Computed values

Formula & Space group & System & Functional & Remark & Result & experimental value \\
\hline
rock-salt SrS & Fm-3m & (110) surface, 10.6 Å film & hybrid DFT (HSE06) & - & ionization potential (IP) 4.59 eV & - \\
CuAl4 & R-3m & - & HISS & - & theoretical E_gap 0.00 eV & - \\
ordered Ta₀.₅Nb₀.₅Ru₃ & I4/mmm & - & hybrid DFT (HSE06) & - & D(E) averaged from about 0.4 eV below to about 0.4 eV above EF 0.856 states/eV per atom & - \\
La5AgSn2 & I4/mmm & Zn substituting for Ag, 1 in 4 & OFR2 & doubtful: it includes the strain energy of another functional's geometry & ΔE_sub -0.12 eV & - \\
Ge₅Si₄C & R3m & - & HISS & - & D(E) averaged from about 0.2 eV below to about 0.2 eV above EF 0.022 states/eV per atom & - \\
NaMgIrH₆ & F4̄3m & Mn on the Ir site, 1 in 4 & MS-PBEl & - & M_tot per cell 2 Bohr magnetons; highest spin magnetic moment among all atomic sites 2.063 Bohr magnetons & - \\
In₃GaAl₄P₈ & P3m1 & neutral P monovacancy (site 3 of 8), 48-atom cell, from the pure elements & MACE-MPA-0+D3(BJ) (machine-learned potential) & - & formation energy 1.44 eV & - \\
SrCoAsO6 & P312 & (11-20) surface, 4.9 Å film & PBEsol+SOC & - & highest spin magnetic moment among all atomic sites 1.104 Bohr magnetons; maximum absolute m_orb over all atomic sites 0.012 Bohr magnetons & - \\
K₂Zn₃O₄ & C2/c & S on the O site (site 1 of 2), 1 in 16 & DFT-LDA & doubtful: it includes the strain energy of another functional's geometry & ΔE_sub 1.89 eV & - \\
BaPtZn₃ & Cmc2₁ & - & DFT (PBEsol) & - & D(E) averaged from about 0.2 eV below to about 0.2 eV above EF 0.559 states/eV per atom; Hill-averaged shear modulus GH 14.40 GPa; E_VRH 39.86 GPa; Poisson's ratio from the Hill-averaged bulk and shear moduli 0.384; polycrystalline P-wave velocity 3.021 km s⁻¹; S-wave velocity of the polycrystalline material 1.312 km s⁻¹ & - \\
NaCuZrTe₃ & Pnma & (001) facet, 10.8 Å film & HISS & - & theoretical E_gap 1.17 eV & - \\
BaPtAuBiSb & P2₁/m & (010) facet, 4.8 Å film & hybrid DFT (HSE06) & - & D(E) averaged from about 0.2 eV below to about 0.2 eV above EF 0.367 states/eV per atom & - \\
hexagonal perovskite Ba₃LaRu₂O₉ & - & Re on the Ru site, 1 in 4 & DFT (r2SCAN) & doubtful & M_tot per cell 3 Bohr magnetons; highest spin magnetic moment among all atomic sites 0.911 Bohr magnetons & - \\
NpO2 & Fm-3m & (311) surface, 8.0 Å film & HLE16 & - & highest spin magnetic moment among all atomic sites 3.779 Bohr magnetons & - \\
Ag₅Hg₄P₈Cl₅ & C2/m & neutral Cu at an interstitial site, 44-atom cell, from the pure elements & DFT (r2SCAN) & - & formation energy 0.99 eV & - \\
TiTa₃Nb₂C₃ & P3m1 & neutral Ta monovacancy (site 1 of 3), 36-atom cell & DFT (r2SCAN) & - & average outward movement of the atoms coordinating the defect site 0.074 Å; displacement d_max of the most displaced host atom 0.093 Å & - \\
PdSn & Pnma & (110) facet, 8.3 Å film & hybrid DFT (HSE06) & - & theoretical E_gap 0.00 eV & bulk PdSn (B31, Pnma): band gap 0 eV (a metal, no gap) \\
ZnTe & P1̄ & - & PET-OMAD-S+D3(BJ) (machine-learned potential) & - & cell volume per atom 32.2 Å³ per atom & ZnTe (F-43m): volume 28.22 Å³/atom (diffraction) \\
RbKPtTe₂ & Imm2 & Na on the Rb site, 1 in 8 & evGW0@r2SCAN & - & theoretical widest band gap in the vicinity of the Fermi level 1.878 eV; theoretical highest occupied to lowest unoccupied eigenvalue gap 1.878 eV & - \\
Ti₂TaSn & P4/mmm & (110) facet, 9.6 Å film & DFT (r2SCAN) & - & surface energy per unit area 1.74 J/m2 & - \\
Cu₂GeS₃ & Cmc2₁ & (100) facet, 11.0 Å film & DFT (r2SCAN) & - & theoretical E_gap 1.02 eV & bulk Cu2GeS3 (Cc): band gap 1.65 eV (powder, 295 K, quantum-efficiency edge) \\
Co₅Al₆ & C2/m & Ni on the Co site (14-fold site), 1 in 15 & SOGGA & - & D(E) averaged from about 0.4 eV below to about 0.4 eV above EF 0.467 states/eV per atom & - \\
AsSe₂ & C2/m & atomically thin sheet, 3 layers & mTASK & - & electron affinity 3.35 eV & - \\
CsAuTeSe₂ & C2/c & (001) facet, 14.5 Å film & PBEsol+D3 & doubtful: it includes the strain energy of another functional's geometry & surface energy per unit area 0.27 J/m2 & - \\
TiAu & - & (100) surface slab, about 14 Å thick, with Ag for the outermost Au & DFT (PBEsol) & - & average nearest-neighbour interatomic distance 2.768 Å; thickness between the outermost atoms 11.70 Å; nearest-neighbor distance between a substituted site and the rest of the film 2.816 Å & - \\
MgHf2Ir3 & P4/mmm & - & MACE-MPA-0 (machine-learned potential) & doubtful: it relaxed to a cell whose proportions differ from the given one's by over 8% & B0 172 GPa & - \\
LaScAu₄In₂ & R3̄m & Cd on the Au site (14-fold site), 1 in 16 & DFT (r2SCAN) & - & a-axis length 4.829 Å; c-axis length 25.60 Å; mean dopant–neighbour distance over the 14 closest atoms 3.157 Å; relative change in volume per atom 0.547 % & - \\
HfCo₂NiSi₅ & P3m1 & neutral Si monovacancy (site 4 of 5), 36-atom cell & hybrid DFT (HSE06) & - & D(E) averaged from about 0.4 eV below to about 0.4 eV above EF 0.254 states/eV per atom & - \\
Nb₂W & I4/mmm & (001) facet, 19.4 Å film & DFT (PBEsol) & - & surface energy per unit area 2.80 J/m2 & - \\
Y3Cu3Sb4 & I-43d & Ge substituting for Sb, 1 in 16 & hybrid DFT (HSE06) & - & theoretical widest band gap in the vicinity of the Fermi level 0.439 eV; theoretical highest occupied to lowest unoccupied eigenvalue gap 0.000 eV & - \\
CaMg₆VO₈ & P4/mmm & neutral O monovacancy (next to 5 Mg and 1 V), 32-atom cell & SCAN0 & doubtful & theoretical widest band gap in the vicinity of the Fermi level 4.062 eV & - \\
BaSr₂Ag₆ & P6/mmm & (101̄0) facet, 7.1 Å film & DFT (r2SCAN) & - & D(E) averaged from about 0.2 eV below to about 0.2 eV above EF 0.350 states/eV per atom & - \\